DFT results

Calculations on tetragonal Ca₂Ir₄Ga₃Ge (P4̄m2, No. 115) with r2SCAN (remark: metallic, and in good metals electrons carry most of the heat) yield a bulk over shear modulus of 4.09, a longitudinal sound speed of 4.15 km/s, a transverse sound speed of 1.78 km/s, a mean sound speed of 2.01 km/s, a Debye temperature of 228 K and a minimum lattice thermal conductivity of 0.62 W/(m K).

Calculations on tetragonal YPd₁₂In₃ (P4/mmm, No. 123) with r2SCAN yield an electrons per atom (filled shells, In 5p) of 1.9 and a band centre from the Fermi level (filled shells, In 5p) of -3.62 eV.

Calculations on tetragonal Mg₂Rh₄AlSn (P4/mmm, No. 123) with r2SCAN yield a width of hyperbolic range of 0.00 eV and a mean interband ε2 from 800 to 2500 nm of 22.

With r2SCAN, we obtain for monoclinic PdCuAu₄ (C2/m, No. 12) a permittivity at 633 nm (ε1) of -10 and a permittivity at 633 nm (ε2) of 12.

When C4H9Cl2N3Pt (C2/c) is measured, the volume is 11.33 Å³/atom (120 K, diffraction). Calculations on C4H9Cl2N3Pt (C2/c) with r²SCAN+rVV10 yield a volume of 10.9 Å³ per atom.

Calculations on marcasite-type manganese diantimonide (Pnnm, No. 58) with r2SCAN yield a states at Fermi level with spin-orbit coupling of 0.36 per eV per atom.

With r2SCAN, we obtain for cubic Na₃OCl (Pm3̄m, No. 221) an electron effective mass of 0.39 electron masses.

With r²SCAN+rVV10, we obtain for triclinic C₁₀H₉Cl₂NO₃ (P1̄, No. 2) a formation energy of -0.35 eV per atom.